First-principles data

Compound  Space group  lab value  Method  Result
ruthenium diselenide  Pnnm, orthorhombic  RuSe2 (Pa-3): volume 17.42 Å³/atom (diffraction)  DFT (r2SCAN)  volume per atom 18.4 Å3/atom
FeTaTe<sub>2</sub>  P2<sub>1</sub>/c, monoclinic  -  r²SCAN+rVV10  mean Fe Bader volume 12.4 Å3; mean Ta Bader volume 15.4 Å3; mean Te Bader volume 33.1 Å3
YRh2Zn10  Fmmm  -  DFT (r2SCAN)  mean atoms-in-molecules (AIM) charge on Y 1.71 e; mean atoms-in-molecules (AIM) charge on Rh -0.78 e; mean atoms-in-molecules (AIM) charge on Zn -0.01 e
CsK(BF<sub>4</sub>)<sub>2</sub>  R-3m, rhombohedral  -  r²SCAN + SOC  r2SCAN-calculated gap including spin-orbit effects 9.02 eV
Pa<sub>2</sub>N<sub>3</sub>H  C2/m, monoclinic  -  DFT (r2SCAN)  mean Pa Bader volume 16.4 Å3; mean N Bader volume 13.0 Å3; mean H Bader volume 7.4 Å3
La<sub>8</sub>PtAs<sub>3</sub>Te<sub>4</sub>  R-3m, rhombohedral  -  r²SCAN+rVV10  product of resistivity and electron mean free path along the least favourable axis 51.9 ×10⁻¹⁶ Ω m²; spin polarisation of the current 9 %
Sc2Mg3Hf2  Cmmm  -  DFT (r2SCAN)  plasma energy 2.72 eV; √⟨v_F²⟩ 2.69 ×10⁵ m/s; ρλ 20.4 ×10⁻¹⁶ Ω m²; lowest Drude plasma frequency 1.99 eV; maximum plasma frequency 3.03 eV; ρ<sub>0λ</sub> along the best axis 16.9 ×10⁻¹⁶ Ω m²
CuSeO<sub>4</sub>·5H<sub>2</sub>O  P-1, triclinic  refractive index 1.565 (triclinic, at 589 nm)  r²SCAN+rVV10 shifted to the HSE06 gap  n(0) 1.55; high-frequency dielectric constant 2.41; n(589 nm) 1.56; birefringence Δn at long wavelengths 0.017; optical anisotropy Δn (589 nm) 0.018; Abbe coefficient 74
Mg<sub>6</sub>Ga<sub>5</sub>Sn  Immm, orthorhombic  -  DFT (r2SCAN)  spectral position of the reflectivity minimum 720 nm; reflectance R(λ<sub>dip</sub>) 66 %
Ca<sub>2</sub>C<sub>2</sub>I  P-1, triclinic  -  hybrid DFT (HSE06)  calculated band gap including spin-orbit coupling 0.00 eV
LaPdPO  P4/nmm, tetragonal  -  DFT (r2SCAN)  reflectance at a wavelength of 450 nm 30 %; reflectance at a wavelength of 550 nm 34 %; reflectance at a wavelength of 633 nm 22 %; reflectance at a wavelength of 650 nm 19 %
Au<sub>5</sub>Bi  Cmmm, orthorhombic  -  DFT (r2SCAN)  Au 5d contribution to N(E<sub>F</sub>) in states per eV per Au atom 0.088; Bi 6s contribution to N(E<sub>F</sub>) in states per eV per Bi atom 0.030; Bi 6p contribution to N(E<sub>F</sub>) in states per eV per Bi atom 0.51
HfNiIrGa  I-4m2, tetragonal  -  DFT (r2SCAN)  volume per atom 14.8 Å3/atom
K3AgMn2Cl8  P-3m1  -  r²SCAN+U+rVV10  electron occupation of the 3p subshell per potassium atom 6.0; centre of gravity of the occupied K 3p states with respect to the top of the valence band -13.02 eV; electron occupation of the 4d subshell per silver atom 9.9; centre of gravity of the occupied Ag 4d states with respect to the top of the valence band -1.97 eV; electron occupation of the 3d subshell per manganese atom 5.2; centre of gravity of the occupied Mn 3d states with respect to the top of the valence band -3.08 eV
Sc<sub>2</sub>Pt<sub>4</sub>InSi  Amm2, orthorhombic  -  DFT (r2SCAN)  mean Sc Bader volume 10.3 Å3; mean Pt Bader volume 22.2 Å3; mean In Bader volume 16.3 Å3; mean Si Bader volume 11.3 Å3
Ce<sub>2</sub>YN<sub>3</sub>  Immm, orthorhombic  -  DFT (r2SCAN)  real permittivity ε′ at 633 nm 8.6; optical dielectric constant (imaginary part, 633 nm) 4.9
Pd<sub>5</sub>AgSb  P4/mmm, tetragonal  -  DFT (r2SCAN)  DOS at E<sub>F</sub> with SOC 0.41 per eV per atom
Mg6Rh5Ga  Immm  -  DFT (r2SCAN)  mean Mg Bader volume 5.2 Å3; mean Rh Bader volume 25.6 Å3; mean Ga Bader volume 21.1 Å3
pyrite-type zinc diselenide  -  -  DFT (r2SCAN)  electron effective mass m* 0.49 m_e
RaC<sub>2</sub>O<sub>4</sub>·H<sub>2</sub>O  C2/m, monoclinic  -  DFT (r2SCAN)  mean Ra Bader volume 27.3 Å3; mean H Bader volume 2.3 Å3; mean C Bader volume 4.8 Å3; mean O Bader volume 16.6 Å3
GdY<sub>2</sub>Mg<sub>3</sub>Ru<sub>2</sub>Pt  Amm2, orthorhombic  -  DFT (r2SCAN)  mean atoms-in-molecules (AIM) charge on Gd 1.31 e; mean atoms-in-molecules (AIM) charge on Y 1.54 e; mean atoms-in-molecules (AIM) charge on Mg 1.44 e; mean atoms-in-molecules (AIM) charge on Ru -2.76 e; mean atoms-in-molecules (AIM) charge on Pt -3.18 e
NaNb<sub>2</sub>PS<sub>10</sub>  C2/c, monoclinic  -  r²SCAN+rVV10  hole density-of-states effective mass 9.1 m_e; VB effective density of states at 300 K 6.9e+20 cm^-3; ΔE(VB1–VB2) 0.00 eV
ScMg<sub>15</sub>  P-6m2, hexagonal  -  DFT (r2SCAN)  Sc 3d contribution to N(E<sub>F</sub>) in states per eV per Sc atom 2.00
Ta<sub>2</sub>MoS<sub>6</sub>  C2/m, monoclinic  -  r²SCAN+rVV10  closest Ta–S contact distance 2.36 angstrom; closest Mo–S contact distance 2.46 angstrom
mercuric fluoride  Fm-3m, cubic  -  DFT (r2SCAN)  calculated minimum vertical gap between the valence and conduction bands 1.50 eV; calculated band gap including spin-orbit coupling 1.07 eV
Pt7Ag6  R-3m  -  DFT (r2SCAN)  mean Pt Bader volume 17.4 Å3; mean Ag Bader volume 16.7 Å3
La<sub>3</sub>Mg<sub>2</sub>Pd<sub>3</sub>In  Amm2, orthorhombic  -  DFT (r2SCAN)  reflectance at a wavelength of 450 nm 43 %; reflectance at a wavelength of 550 nm 54 %; reflectance at a wavelength of 633 nm 60 %; reflectance at a wavelength of 650 nm 61 %
LaMg<sub>2</sub>GaGe  I4mm, tetragonal  -  DFT (r2SCAN)  Im ε<sub>inter</sub> at ħω = 0.5 eV 66; Im ε<sub>inter</sub> at ħω = 0.75 eV 34; Im ε<sub>inter</sub> at ħω = 1 eV 21; Im ε<sub>inter</sub> at ħω = 1.25 eV 22; Im ε<sub>inter</sub> at ħω = 1.5 eV 19; Im ε<sub>inter</sub> at ħω = 2 eV 19
Ta2NiIr  I4/mmm  -  DFT (r2SCAN)  mean atoms-in-molecules (AIM) charge on Ta 1.06 e; mean atoms-in-molecules (AIM) charge on Ni -0.51 e; mean atoms-in-molecules (AIM) charge on Ir -1.62 e
Na3Ce3US8  R-3m  -  r²SCAN+rVV10  volume per atom 25.8 Å3/atom
Cs<sub>2</sub>AgPdO<sub>4</sub>  Amm2, orthorhombic  -  DFT (r2SCAN)  mean atoms-in-molecules (AIM) charge on Cs 0.87 e; mean atoms-in-molecules (AIM) charge on Ag 1.10 e; mean atoms-in-molecules (AIM) charge on Pd 1.01 e; mean atoms-in-molecules (AIM) charge on O -0.96 e
Ca<sub>3</sub>Pd<sub>4</sub>Zn<sub>4</sub>  Immm, orthorhombic  -  DFT (r2SCAN)  CIE 1976 lightness 85; CIELAB a* -1; yellowness (b*) 10; CIELAB chroma C* 10